DFT-PBE run on BaCaF₄ (space group No. 123) finished: CBM effective mass = 0.61 m_e
r²SCAN+rVV10 run on Si₅CGe₄ (space group No. 44), +1% biaxial strain in the (001) plane finished: cell volume per atom = 18.8 Å3/atom
DFT-PBE run on GaAl₂BN₄ (space group No. 40) finished: CBM effective mass = 0.51 m_e
DFT-r2SCAN run on AlB₃N₄ (space group No. 44), at 4 GPa finished: calculated bandgap = 2.76 eV
DFT-r2SCAN run on Ga₂AlAs₂Sb (space group No. 44) finished: hole effective mass (harmonic mean over directions) = 0.139 m_e
DFT-PBE run on YInGa₂O₆ (space group No. 146), +1% biaxial strain in the (10-10) plane finished: cell volume per atom = 12.1 Å3/atom
HSE03 run on SnGe3S4 (space group Pm) finished: calculated bandgap = 1.33 eV [experiment: Ge0.75Sn0.25S (Pnma): band gap 1.4 eV (nanostructure, diffuse reflectance)]
TASK run on SnGeO₄ (space group No. 30) finished: calculated min. direct gap = 2.965 eV
LDA (VWN) run on β-SnSe (space group Cmcm) (remark: doubtful: the k-points may have missed a band edge, or a crossing of bands) finished: calculated bandgap = 0.29 eV [experiment: SnSe (Pnma): band gap 0.88 eV (polycrystal, 95% dense, UV-Vis-NIR reflectance)]
GW (G₀W₀@PBEsol) run on cubic BaF2 (space group Fm-3m) finished: calculated bandgap = 9.72 eV [experiment: band gap 10.6 eV (probably a direct gap, at 298 K, by two-photon absorption)]
rigid-ion Morse (force field) run on BaSrZr₂O₆ (space group No. 225) finished: lowest zone-center optical phonon frequency (negative if imaginary) = -67.96 cm⁻¹
DFT-PBEsol run on In₈P₃As₂Sb₃ (space group No. 6), -1.5% biaxial strain in the (100) plane finished: unit-cell edge length a = 7.611 angstrom, b = 8.587 angstrom, c lattice constant = 7.455 angstrom, ρ = 5.498 g/cm^3, mean NN distance = 2.595 angstrom, distance from indium to the closest atom in its first coordination shell = 2.521 angstrom
AM05 run on Fe6PtAu (space group P4/mmm) finished: density of states N(E) averaged over approximately EF ± 0.2 eV = 1.005 states/eV per atom, spin polarisation in the vicinity of the Fermi level = -62.76 %, highest spin moment of any atom = 2.622 μ_B
DFT-PBE run on FeAlNP (space group No. 156), on the lattice of FeAlNAs finished: mean NN distance = 2.053 angstrom, average distance from the P site to its 4 nearest neighbors = 2.389 angstrom
DFT-PBEsol run on GdLaNi₄ (space group No. 216) finished: net magnetic moment μ = 1.18 μB per atom
DFT-HSE06 run on HfSSe (space group No. 156) finished: calculated min. direct gap = 2.438 eV
DFT-PBEsol run on Ga₅As₃Sb₂ (space group No. 8), -2.4% biaxial strain in the (001) plane (remark: doubtful: the gap is so narrow that the bands may be crossed or inverted) finished: calculated min. direct gap = 0.064 eV [experiment: GaAs0.6Sb0.4 (alloy, F-43m): band gap 0.95 eV (298 K, E0 transition; flash-evaporated films and bulk samples, optical measurement)]
PBE+D3(BJ) run on W₃MoSe₄Te₄ (space group No. 25) finished: calculated bandgap = 0.68 eV
DFT-PBEsol run on FeB-type titanium monosilicide, +3% biaxial strain in the (001) plane, other dimensions held finished: density of states N(E) averaged over approximately EF ± 0.2 eV = 0.319 states/eV per atom, strain energy per atom = 28.38 meV per atom, average in-plane stress (tensile positive) = 9.731 GPa
DFT-PBEsol run on Mg₂SnBr₆, sheet, -1.6% biaxial strain in its plane finished: strain energy per atom = 3.058 meV per atom, mean in-plane 2D stress (positive = tensile) = -0.615 N/m
PET-OMAD-S+D3(BJ) (machine-learned potential) run on NaCl-type sodium bromide, at 2 GPa finished: cell volume per atom = 22.9 Å3/atom [experiment: NaBr (Fm-3m) at ambient pressure: volume 26.65 Å³/atom (305 K, diffraction)]
DFT-r2SCAN run on Y₂Ga₃N₅ (space group No. 139), on the lattice of Y2Sc3N5 (remark: without LO-TO splitting) finished: highest-frequency Γ mode without LO–TO splitting = 727 cm⁻¹
vdW-DF-C09 run on NaSr2SiI (space group P4mm), +2.25% shear strain between [100] and [001] finished: strain energy per atom = 0.164 meV per atom, shear stress = 0.055 GPa
PET-MAD-S 1.6 (machine-learned potential) run on Cs₂NaBiF₆ (space group No. 123) finished: bulk modulus B = 36 GPa